According to HISS, TiVS4 (space group P-3m1) (on the lattice of HfVS4) has a magnetic moment of 0.17 μB/atom. According to PBEsol, Rh4Ni3 (space group Cm) has a magnetic moment of 0.31 μB/atom. At the MS1 level, MnAu2Sn (space group Fm-3m) (-0.75% uniaxial strain along [111]) shows a magnetic moment of 1.08 μB/atom. At the PBEsol level, Fe5Ge (space group Cmmm) (remark: doubtful: it relaxed to a cell whose proportions differ from the given one's by over 8%) shows a magnetic moment of 1.49 μB/atom. According to r2SCAN+SOC, RuPd3Ge2Si2 (space group P4mm) (+1.5% biaxial strain in the (001) plane) has a magnetic moment of 0.07 μB/atom. According to LDA, SrMnGa3 (space group Pm-3m) has a magnetic moment of 0.00 μB/atom. At the r2SCAN+rVV10 level, cesium trichlorovanadate(II) (CsVCl3) (space group P6_3/mmc) (+1.5% biaxial strain in the (0001) plane) (remark: doubtful: the run may have ended in a false, metastable or unconverged electronic or spin state) shows a magnetic moment of 0.45 μB/atom. At the LDA level, manganese monotelluride (MnTe) (space group P6_3/mmc) (+2% biaxial strain in the (0001) plane, other dimensions held) shows a magnetic moment of 0.00 μB/atom. According to LDA, Cr2AuSe4 (space group Fd-3m) (spins up-up-down-down) has a magnetic moment of 0.00 μB/atom. According to r2SCAN, Co3CuAl2 (space group P3m1) (at 1.5 GPa) has a magnetic moment of 0.80 μB/atom. According to LDA, FeCo4Cu3 (space group Pmmm) (+3% biaxial strain in the (100) plane) has a magnetic moment of 1.14 μB/atom. At the optB88-vdW level, HfMnAu6 (space group C2/m) shows a magnetic moment of 0.53 μB/atom. According to AM05, Pt4Co4Ga (space group I4/mmm) has a magnetic moment of 0.88 μB/atom. At the PBE0-1/3 level, nickel(II) metaborate (NiB2O4) (space group C2/c) (spins up-down-up-down) shows a magnetic moment of 0.00 μB/atom. At the rVV10 level, AlB2-type chromium diboride (+1% uniaxial strain along [0001]) shows a magnetic moment of 0.00 μB/atom. According to WC, Na3Mn2BiO6 (space group C2) has a magnetic moment of 0.00 μB/atom. Experimentally, Co2MnGa (Fm-3m) has a saturation moment per atom of 1.018 μB (single crystal, 5 K, SQUID magnetometry). According to SCAN, Co2MnGa (space group P4/mmm) (started as P4/mmm (form 1)) has a magnetic moment of 1.26 μB/atom. According to MGGAC, Li3CeSb2 (space group P-3m1) (+3.6% shear strain between [11-20] and [1-100]) has a magnetic moment of 0.17 μB/atom. At the HSE06 level, PuTl3 (space group Pm-3m) (+4.5% biaxial strain in the (111) plane, other dimensions held) shows a magnetic moment of 0.00 μB/atom. At the optPBE-vdW level, Y2MnAl4Ge2 (space group I4/mmm) shows a magnetic moment of 0.15 μB/atom. At the r2SCAN level, Ba4ZrTaRu2O12 (space group R-3m) (+1% biaxial strain in the (0001) plane, other dimensions held) shows a magnetic moment of 0.15 μB/atom. According to HSE12s, Pd4MnNi4 (space group I4/mmm) has a magnetic moment of 0.97 μB/atom. At the r2SCAN level, Pd2NiGa (space group P4/mmm) shows a magnetic moment of 0.19 μB/atom. At the PBEsol level, Mn23C6 (space group Fm-3m) (at 1.5 GPa) (remark: doubtful) shows a magnetic moment of 0.38 μB/atom.